Computed values

Calculations on a two-dimensional structure of monoclinic Sn2VSSe5 in #8 (1 ML) with PBE+D3(BJ) yield a cleavage energy of 0.40 J/m².
Calculations on tetragonal Zr2CN in #123 with GGA-PBE yield a D(E) averaged from about 0.4 eV below to about 0.4 eV above E_F of 0.263 states/eV per atom.
Calculations on a neutral boron-on-carbon antisite defect (BC) in a sheet of B6C3SeS2 (supercell of 36 atoms) with GGA-PBEsol (remark: doubtful: the moment doesn't fit the electron count, so bands are partly filled on this k-mesh) yield a M_tot per cell of 0.556 μ_B and a largest local magnetic moment (spin contribution) of 0.030 μ_B.
With GGA-PBEsol, we obtain for a platinum-for-nickel substitution (PtNi) in rhombohedral Cu3Ni2 in #166 (Pt doping level: 25%) a D(E) averaged from about 0.4 eV below to about 0.4 eV above E_F of 0.794 states/eV per atom and a spin polarization P close to the Fermi level of -13.37 %.
With GGA-PBEsol, we obtain for a neutral H interstitial in RuAl2 in I4/mmm (27-atom cell, Al-rich) an energy of formation of 0.78 eV.
With GGA-PBE, we obtain for the orthorhombic NiFe5(010) surface in #65 (6.0-Å-thick slab) a D(E) averaged from about 0.2 eV below to about 0.2 eV above E_F of 1.194 states/eV per atom, a spin polarization P close to the Fermi level of -67.70 % and a largest local magnetic moment (spin contribution) of 2.753 μ_B.
Calculations on N substituting for C (site 2 of 2) in RbC8 in P6/mmm (4.17% N) with GGA-PBE yield an a-axis length of 4.960 Å, a c of 5.766 Å, an average distance from the dopant site to its 3 nearest neighbors of 1.427 Å and a volume change per atom of -0.942 %.
Calculations on a neutral missing carbon atom (VC) (site 2 of 2) in monoclinic Si4CGe3 in #6 (supercell of 32 atoms) with GGA-PBE (remark: doubtful) yield a M_tot per cell of 0.147 μ_B and a largest local magnetic moment (spin contribution) of 0.025 μ_B.
Calculations on a neutral Sb vacancy (site 2 of 5) in In4GaSb5 in R3m (30-atom cell) with r2SCAN meta-GGA yield a D(E) averaged from about 0.4 eV below to about 0.4 eV above E_F of 0.190 states/eV per atom.
With GGA-PBEsol, we obtain for neutral oxygen at an interstitial site (O_i) in hexagonal NbTa2N3 in #190 (supercell of 36 atoms) a maximum change in position of a host atom of 0.074 Å.
With GGA-PBEsol, we obtain for orthorhombic Nb2AsP in #44 (remark: doubtful: it includes the strain energy of another functional's geometry) an E_f of -0.91 eV/atom.
With DFT-LDA, we obtain for the TiNiSi-type CoMnSi(100) surface (11.4-Å-thick slab) a workfunction of 3.99 eV.
With r2SCAN meta-GGA, we obtain for the tetragonal SiTe2(110) surface in #122 (20.0-Å-thick slab) an EA of 4.52 eV.
Calculations on a (001) slab of low-temperature covellite (CuS) (13.7-Å-thick slab) with GGA-PBEsol yield a D(E) averaged from about 0.2 eV below to about 0.2 eV above E_F of 0.226 states/eV per atom.
Calculations on vacancy-ordered double perovskite SnCs2Cl6 with DFT-LDA yield a calculated lowest direct bandgap of 2.405 eV. As measured, it has a band gap of 3.9 eV (vacancy-ordered double perovskite).
With rVV10, we obtain for orthorhombic Ni2Pt3PdCo2 in #38 (remark: doubtful: it includes the strain energy of another functional's geometry) a ΔE_mix vs. Cmmm CoPt2Ni and Cmmm CoPd2Ni of -3.974 meV/atom.
Calculations on tetragonal V8CaSrNa4O24 in #89 with PET-OMAD-S+D3(BJ) (machine-learned potential) yield an aggregate shear-wave velocity V_S of 2.912 km s⁻¹ and a Debye temperature Θ_D from the average sound velocity of 402.4 K.
Calculations on rock-salt AgCl with GGA-PBEsol yield an E_f of -0.42 eV/atom. As measured, it has a formation enthalpy of -127.07 kJ/mol (cerargyrite, 298 K).
With GGA-PBE, we obtain for an aluminum-for-silicon substitution (AlSi) (site 1 of 5) in trigonal SnSi5C3Ge3 in #156 (Al doping level: 6.67%) a D(E) averaged from about 0.4 eV below to about 0.4 eV above E_F of 0.136 states/eV per atom.
With GGA-PBE, we obtain for a fluorine-for-oxygen substitution (FO) (next to 2 Zr) in tetragonal ZrHfO4 in #115 (substituted fraction x = 1/16) an a-axis length of 3.623 Å, a c of 5.240 Å, an average distance from the dopant site to its 2 nearest neighbors of 2.162 Å and a volume change per atom of 0.678 %.
Calculations on neutral hydrogen at an interstitial site (H_i) in α-quartz GeO2 (Ge-rich limit, 27-atom supercell) with r2SCAN meta-GGA (remark: doubtful: it includes the strain energy of another functional's geometry) yield an energy of formation of 1.71 eV.
With LDA+U, we obtain for a two-dimensional structure of brucite-type H2FeO2 (thickness of 2 layers) (remark: doubtful: the run may have ended in a false, metastable or unconverged electronic or spin state) a magnetization M of 0.80 μB/atom.
With GGA-PBE, we obtain for rhombohedral GaZnScO4 in #160 a calculated E_g of 1.79 eV.
Calculations on a (110)-oriented film of PtFe (slab thickness of about 8 Å) with GGA-PBEsol yield a D(E) averaged from about 0.2 eV below to about 0.2 eV above E_F of 1.116 states/eV per atom, a spin polarization P close to the Fermi level of -51.28 % and a largest local magnetic moment (spin contribution) of 3.081 μ_B.
Calculations on the (100) surface of ZrLiSiAs in P4/nmm (5.4 Å film) with GGA-PBE yield a workfunction of 4.14 eV.
Calculations on a sheet of NbBiCl in P3m1 (1 layer) with PBE+D3(BJ) yield an E_f of -0.38 eV/atom.
With HSE06 hybrid DFT, we obtain for the (110) surface of Ta2O5 in Cmmm (11.1 Å film) a calculated lowest direct bandgap of 4.376 eV. In the lab, bulk Ta2O5 (Amm2) shows a band gap of 4.0 eV (powder, diffuse reflectance).
Calculations on the rhombohedral CuIr(11-20) surface in #166 (4.0-Å-thick slab) with GGA-PBEsol yield a D(E) averaged from about 0.2 eV below to about 0.2 eV above E_F of 1.146 states/eV per atom.
Calculations on a sheet of ZrSnS4 in P2/m (4 layers) with SevenNet-0+D3(BJ) (machine-learned potential) yield a cleavage energy of 0.36 J/m².
With HSE06 hybrid DFT, we obtain for the rhombohedral Zn3Cd2S3Se2(11-20) surface in #160 (6.0-Å-thick slab) a calculated lowest direct bandgap of 3.165 eV.
With PBE+D3, we obtain for tetragonal SnBaF4 a calculated E_g of 3.66 eV.
With MACE-MPA-0 (machine-learned potential), we obtain for a gallium-for-platinum substitution (GaPt) in tetragonal Al2NiPt in #139 (substituted fraction x = 1/8) (remark: doubtful: it relaxed to a cell whose proportions differ from the given one's by over 8%) a substitution energy E_sub of 2.61 eV.